First-principles data

Within PET-OMAD-S (machine-learned potential), Ga2Al2N3Sb [Pm] is found to have a volume of 15.4 Å³/atom.
AlIn2N6Sc3 [P3m1] (+0.75% biaxial strain parallel to (0001)) was studied in CHGNet 0.3.0+D3(BJ) (machine-learned potential), where its volume equals 11.2 Å³/atom.
PbCdTe2 [I4/mcm] was studied in r²SCAN, where its volume equals 30.5 Å³/atom.
Within optB88-vdW, Ga2SSe [R3m] (at a pressure of 6 GPa) is found to have a volume of 21.4 Å³/atom.
CuIr [P-6m2] (+2.25% biaxial strain parallel to (0001)) was studied in GGA-PBEsol, where its volume equals 13.4 Å³/atom.
Within GFN1-xTB (tight binding), NbWS2Se2 [Cm] is found to have a volume of 16.8 Å³/atom.
HfZr2NbSi4 [Pmmm] was studied in GGA-PBE, where its volume equals 17.5 Å³/atom.
Within Stillinger-Weber (force field), Cd2S6SeTeZn6 [Pm] (+2% biaxial strain parallel to (100)) is found to have a volume of 23.1 Å³/atom.
Within r2SCAN+rVV10, Ca3HgO4 [P4/mmm] is found to have a volume of 13.8 Å³/atom.
Within GFN1-xTB (tight binding), MoS2Se2W [Pm] (-4.5% biaxial strain parallel to (001)) (remark: doubtful: it relaxed to a cell whose proportions differ from the given one's by over 8%) is found to have a volume of 16.5 Å³/atom.
CuPt-ordered Ga2PAs [R3m] was studied in GGA-PBE, where its volume equals 22.6 Å³/atom.
HfMg2O6Zr [P4/mmm] was studied in GGA-PBE, where its volume equals 13.7 Å³/atom.
Within WC, Mg3ZnS3Se [Pmm2] (-2% biaxial strain in the (001) plane) is found to have a volume of 22.5 Å³/atom.
CaMn2Se4 [Fd-3m] was studied in GGA-PBE, where its volume equals 25.3 Å³/atom.
B1-MoN [Fm-3m] was studied in TPSS, where its volume equals 10.2 Å³/atom. Experimentally, MoN (P63mc) has a volume of 10.01 Å³/atom (diffraction).
2H-silicon carbide [P63mc] (+2% biaxial strain parallel to (0001)) was studied in GFN1-xTB (tight binding), where its volume equals 11.7 Å³/atom. As measured, unstrained SiC (P63mc) has a volume of 10.34 Å³/atom (diffraction).
Within PET-OMat-S (machine-learned potential), HfZrMo2N4 [Pmm2] (Pmm2 order with 62% unlike pairs) is found to have a volume of 10.9 Å³/atom.
Hf2Si4C5 [R-3m] was studied in rVV10, where its volume equals 12.0 Å³/atom.
Within GGA-PBE, tetragonal zinc difluoride (+0.8% biaxial strain parallel to (001)) is found to have a volume of 12.4 Å³/atom. Experimentally, unstrained ZnF2 (P42/mnm) has a volume of 11.56 Å³/atom (293 K, diffraction).
GeTi [F-43m] was studied in SevenNet-l3i5 (machine-learned potential), where its volume equals 25.8 Å³/atom.
Within GGA-PBEsol, NbO6Pb2Zr [Pmm2] is found to have a volume of 13.9 Å³/atom.
Within GGA-PBE, HfZrNbN3 [P3m1] (+2.4% biaxial strain in the (10-10) plane) is found to have a volume of 11.9 Å³/atom.
MoPdTe4 [P-3m1] (at a pressure of 0.5 GPa) was studied in LDA, where its volume equals 24.3 Å³/atom.
Within PBE+D3, rock-salt LaAs [Fm-3m] is found to have a volume of 29.1 Å³/atom. Measurements on it find a volume of 29.09 Å³/atom (diffraction).
Al7CoPt4 [P2/m] (at a pressure of 4 GPa) was studied in GGA-PBE, where its volume equals 16.6 Å³/atom.
Within GGA-PBEsol, AlInO6Sc2 [R3] (-2% biaxial strain parallel to (0001)) is found to have a volume of 10.7 Å³/atom.
Mn3Co3AsP2 [P-62m] was studied in GGA-PBE, where its volume equals 11.9 Å³/atom.
orthorhombic NiSiTi [Pnma] (+3% biaxial strain parallel to (001)) was studied in GGA-PBEsol, where its volume equals 13.3 Å³/atom. When unstrained NiSiTi (Pnma) is measured, the volume is 13.19 Å³/atom (diffraction).
Within GGA-PBE, BiCo4Ge [P-6m2] is found to have a volume of 13.5 Å³/atom.
BMg2O6V [R3] was studied in PET-MAD-S 1.6 (machine-learned potential), where its volume equals 9.5 Å³/atom.
tungsten disulphide [P63/mmc] (-2% biaxial strain parallel to (0001)) was studied in vdW-DF-cx, where its volume equals 17.1 Å³/atom. As measured, unstrained WS2 (P63/mmc) has a volume of 17.68 Å³/atom (diffraction).
Al3Cu2Pt [Fmm2] was studied in PET-OMat-S (machine-learned potential), where its volume equals 14.4 Å³/atom.